{"formula": "Rb2CdSiTe2Se2", "sg": "Fmm2, No. 42", "xc": "r2SCANh", "calculated E_g^dir [eV]": 2.62, "calculated SOC-corrected band gap [eV]": 2.42, "mass per unit volume [g/cm³]": 4.58, "decomposition energy ΔE_d (compound minus competing phases) [meV atom⁻¹]": 37}
{"formula": "FeB-type ZrGe", "xc": "DFT (r2SCAN)", "r2SCAN square-wire resistivity ρ (w = 8 nm, T = 300 K, any SOC correction included) [micro-ohm cm]": 71.5, "r2SCAN Drude scattering time τ of electrons at 300 K, including any SOC correction [fs]": 32.4, "phonon-limited resistivity at 77 K from the Ziman formula (r2SCAN, including any spin-orbit correction) [micro-ohm cm]": 3.65, "ω_p (r2SCAN + SOC correction, if any) [eV]": 2.37, "relative increase in electron-phonon resistivity with temperature at 300 K in r²SCAN (spin-orbit correction included, if any) [% per K]": 0.370, "resistivity along the most resistive direction divided by that along the least resistive (r²SCAN, any spin-orbit correction included)": 1.14}
{"formula": "Ca2V2O7", "sg": "P41212", "case": "(001) surface", "xc": "DFT (r2SCAN)", "surface energy γ [J m-2]": 0.67}
{"formula": "HfGeS4", "sg": "C2/m, No. 12", "case": "(001) facet", "xc": "DFT (r2SCAN)", "ionisation energy [eV]": 6.97}
{"formula": "Ga4GeO4", "sg": "I-4", "case": "(100) surface", "xc": "DFT (r2SCAN)", "ionisation energy [eV]": 5.39}
{"formula": "TiGe3O8", "sg": "Cmmm, No. 65", "case": "temperature: 300", "xc": "DFT (r2SCAN)", "κ_L along the highest-κ direction at 300 K (r2SCAN, BTE) [W m-1 K-1]": 29.32, "isotopically pure average lattice thermal conductivity at 300 K (r2SCAN, BTE) [W m-1 K-1]": 24.25, "Γ_4ph/Γ_total of heat-carrying phonons at 300 K (r2SCAN, BTE) [%]": 4.0, "phonon MFP at 50% of cumulative κ_L at 300 K from the Boltzmann transport equation with r2SCAN [nm]": 45.6, "r2SCAN-BTE κ_l ∥ a at 300 K [W m-1 K-1]": 20.82, "component of the lattice thermal conductivity tensor along b at 300 K (DFT-r2SCAN, BTE) [W m-1 K-1]": 20.66}
{"formula": "Pr3Ge2Br", "sg": "P-3m1, No. 164", "xc": "r2SCAN+rVV10", "V/N [Å³ per atom]": 29.4}
{"formula": "CuFe6Ga2Ge2Te6", "sg": "P-3m1", "xc": "DFT (r2SCAN)", "V/N [Å³ per atom]": 21.8}
{"formula": "half-Heusler TiFeSb", "case": "(110) facet", "xc": "DFT (r2SCAN)", "surface energy γ [J m-2]": 1.52}
{"formula": "Rb2SnTe4", "sg": "C2/m, No. 12", "case": "(110) facet", "xc": "r2SCAN+rVV10", "surface energy γ [J m-2]": 0.16}
{"formula": "CuZn2Ga", "sg": "Pmm2, No. 25", "xc": "G0W0 from r2SCAN", "excited-electron lifetime at 2 eV from one-shot GW [fs]": 19.5, "single-shot GW inelastic MFP of excited electrons at 2 eV [nm]": 28.5, "single-shot GW inelastic MFP of excited electrons at 5 eV [nm]": 5.1, "τ_h at 2 eV (G₀W₀) [fs]": 16.3, "hot-hole inelastic mean free path λ_h at 2 eV from one-shot GW [nm]": 14.6}
{"formula": "CuMg2AlS4", "sg": "Pmn21", "case": "(100) surface", "xc": "DFT (r2SCAN)", "surface energy γ [J m-2]": 0.63}
{"formula": "Li3CrO4", "sg": "P2/c, No. 13", "xc": "r2SCAN+U", "maximum local magnetic moment [μB]": 0.96, "magnetization [T]": 0.18, "E(lowest non-FM order) − E(FM) [meV per magnetic atom]": 2}
{"formula": "Al2CO", "sg": "I-42d, No. 122", "case": "temperature: 300, grain: 20", "xc": "Boltzmann equation in r2SCAN+rVV10", "direction-averaged lattice contribution to the thermal conductivity at 300 K from Boltzmann transport theory at the r2SCAN level [W m-1 K-1]": 45.62, "lowest principal lattice thermal conductivity at 300 K from the phonon Boltzmann equation with r2SCAN force constants [W m-1 K-1]": 42.93, "r2SCAN Boltzmann-transport lattice thermal conductivity anisotropy (highest/lowest direction) at 300 K": 1.19, "average relative linewidth ⟨Γ/ω⟩ at 300 K from the r2SCAN phonon Boltzmann equation [%]": 0.60, "off-diagonal share of the lattice thermal conductivity at 300 K from r2SCAN Boltzmann transport [%]": 1.64, "mean phonon thermal conductivity κ_ph at 300 K and 20 nm grain size calculated using r2SCAN with van der Waals corrections [W m-1 K-1]": 15.3}
{"formula": "CsNiO2", "sg": "Cmce, No. 64", "xc": "r2SCAN+U", "B_0 [GPa]": 33}
{"formula": "Al2Mo3O12", "sg": "R-3, No. 148", "xc": "DFT (r2SCAN)", "mass per unit volume [g/cm³]": 3.30, "decomposition energy ΔE_d (compound minus competing phases) [meV atom⁻¹]": -27, "cohesive energy (E_coh) [eV per atom]": 5.88}
{"formula": "ordered Ga0.5Al0.5SiAs", "sg": "P63mc, No. 186", "case": "(11-22) facet", "xc": "r2SCAN+rVV10", "remark": "may be polar", "surface energy γ [J m-2]": 1.28}
{"formula": "BaIrAl4Si2", "sg": "P4/mmm, No. 123", "xc": "DFT (r2SCAN)", "shear modulus μ [GPa]": 58, "Young's modulus E [GPa]": 144}
{"formula": "CdBeO2", "sg": "I-42d", "xc": "hybrid DFT (HSE06)", "calculated E_g^dir [eV]": 3.03, "calculated SOC-corrected band gap [eV]": 2.93, "mass per unit volume [g/cm³]": 6.15, "decomposition energy ΔE_d (compound minus competing phases) [meV atom⁻¹]": 101}
{"formula": "YCuZnAs2", "sg": "P3m1", "xc": "DFT (r2SCAN)", "mass per unit volume [g/cm³]": 6.27, "decomposition energy ΔE_d (compound minus competing phases) [meV atom⁻¹]": 9, "cohesive energy (E_coh) [eV per atom]": 3.86}
{"formula": "Ni2SiO6", "sg": "P-31m, No. 162", "xc": "r2SCAN+U+rVV10, without spin-orbit coupling, at 300 K", "electron density-of-states effective mass [m_0]": 0.87, "valence-band DOS effective mass [m_0]": 1.22}
{"formula": "Na2Ga3N3H2", "sg": "R3m, No. 160", "case": "temperature: 300", "xc": "DFT (r2SCAN)", "r2SCAN BTE lattice thermal conductivity along c at 300 K [W m-1 K-1]": 5.41}
{"formula": "double perovskite Ba2MgWO6", "sg": "Fm-3m, No. 225", "expt.": "bulk modulus = 137 GPa (powder, high-pressure equation of state)", "xc": "DFT (r2SCAN)", "B_0 [GPa]": 136}
{"formula": "Mn3Ni5Sn4", "sg": "P-3m1, No. 164", "case": "(0001) facet", "xc": "DFT (r2SCAN)", "work function [eV]": 4.43}